Simulation summary

crystal, space group, system, experiment, method, result
Na2GeBr4, Cmmm, on the lattice of Na2SnBr4, -, HISS+SOC, "theoretical direct gap E_g,dir 4.130 eV"
open-framework Si (Si24), Cmcm, -0.5% biaxial strain in the (010) plane, "unstrained Si (Cmcm): smallest direct gap = 1.39 eV (powder, optical absorption edge)", DD-r²SCANH, "theoretical direct gap E_g,dir 1.171 eV"
AgHSe, Aem2, "+3% biaxial strain in the (100) plane, other dimensions held", -, SCAN+rVV10, "theoretical direct gap E_g,dir 2.055 eV"
Mg3ZnO4, Imm2, at 4 GPa, -, DSH, "theoretical direct gap E_g,dir 6.318 eV"
ordered In0.25Al0.75Sb, I-42m, +1% biaxial strain in the (100) plane, -, HSE06, "theoretical direct gap E_g,dir 1.542 eV"
Al5GaP5As, Cm, +1% biaxial strain in the (001) plane, -, r2SCAN, "theoretical direct gap E_g,dir 2.182 eV"
Ca3PIBr2, P4/mmm, -, -, LDA, "theoretical direct gap E_g,dir 1.285 eV"
SiGeO4, P1, at 6 GPa, -, DD-PBE0+SOC, "theoretical direct gap E_g,dir 8.591 eV"
Ag2BaSiS2Te2, C2, +2.4% biaxial strain in the (001) plane, -, r²SCAN-L, "theoretical direct gap E_g,dir 1.195 eV"
LaSeF, P4/nmm, on the lattice of YSeF, unstrained LaSeF (P4/nmm): band gap = 2.2 eV, RS-DDH, "theoretical direct gap E_g,dir 1.486 eV"
ordered Mg0.75Cd0.25Se, Cmmm, on the lattice of Mg3ZnSe4, -, HSE06, "theoretical direct gap E_g,dir 1.821 eV"
gamma-InSe, R3m, -1% biaxial strain in the (0001) plane, "unstrained InSe (rhombohedral, R3m): smallest direct gap = 1.35 eV", HSE06+D3(BJ), "theoretical direct gap E_g,dir 1.339 eV; E_strained − E_unstrained 1.659 meV atom⁻¹; mean biaxial stress (tension positive) -0.980 GPa"